We ran DFT (r2SCAN) on the (1 2 2) facet of Cu1 F40 In8 Mg7 (P-1) and found that its surface energy is 0.62 J m-2.
We ran r2SCAN+U+rVV10 on Ag1 Al1 O2 (P6₃/mmc) and found that its cell volume per atom is 10.9 Å³ per atom. In the lab, Ag1 Al1 O2 (P63/mmc) shows a volume of 11.09 Å³/atom (diffraction).
When a silicon interstitial in Cd1 Mg1 O2 (R-3m) is calculated with DFT (r2SCAN), the binding energy for single-Si insertion is -3.61 eV, the lattice volume expansion due to a single silicon interstitial is 31.9 Å3 and the difference in total cell magnetic moment (with minus without one interstitial Si atom) is 0.00 μ_B.
When the (0 1 -1) facet of C₃H₃O₃N₇ (P-1) is calculated with r2SCAN+rVV10, the surface energy is 0.17 J m-2.
When Ge1 Te3 (P1) is calculated with r2SCAN+rVV10, the crystallographic density Dx is 6.07 g/cm³, the energy above the lowest-energy combination of other phases is 72 meV/atom and the cohesive energy is 2.86 eV per atom.
We ran DFT (r2SCAN) on Ge1 S4 Zn2 (I-4) and found that its rigidity modulus is 31 GPa and its tensile modulus is 77 GPa.
We ran hybrid DFT (HSE06) on stannite Cu₂ZnSiSe₄ and found that its calculated energy gap is 1.61 eV. Experimentally, Cu2ZnSiSe4 (wurtz-stannite, Pmn21) has a band gap of 2.15 eV (indirect, E perpendicular to c, extrapolated to 0 K).
When the (0 1 2) facet of Cr1 Fe4 (Fmmm) is calculated with DFT (r2SCAN), the surface energy is 2.35 J m-2.
We ran DFT (r2SCAN) on Cr5 Cs1 S8 (C2/m) and found that its magnetic moment is 0.00 μ_B/atom.
When the (1 0 -1) facet of Al2 O4 Sr1 (P2₁/c) is calculated with DFT (r2SCAN) (remark: perhaps lowered by a distortion), the surface energy is 1.45 J m-2.
When zircon-type NdCrO₄ is calculated with PBE0, the cell volume per atom is 14.3 Å³ per atom. Experiment gives NdCrO4 (I41/amd) a volume of 13.99 Å³/atom (diffraction).
We ran r2SCAN+rVV10 on NaGaGe2O6 (C2/c) and found that its cell volume per atom is 11.2 Å³ per atom. Experimentally, NaGaGe2O6 (C2/c) has a volume of 11.46 Å³/atom (293 K, diffraction).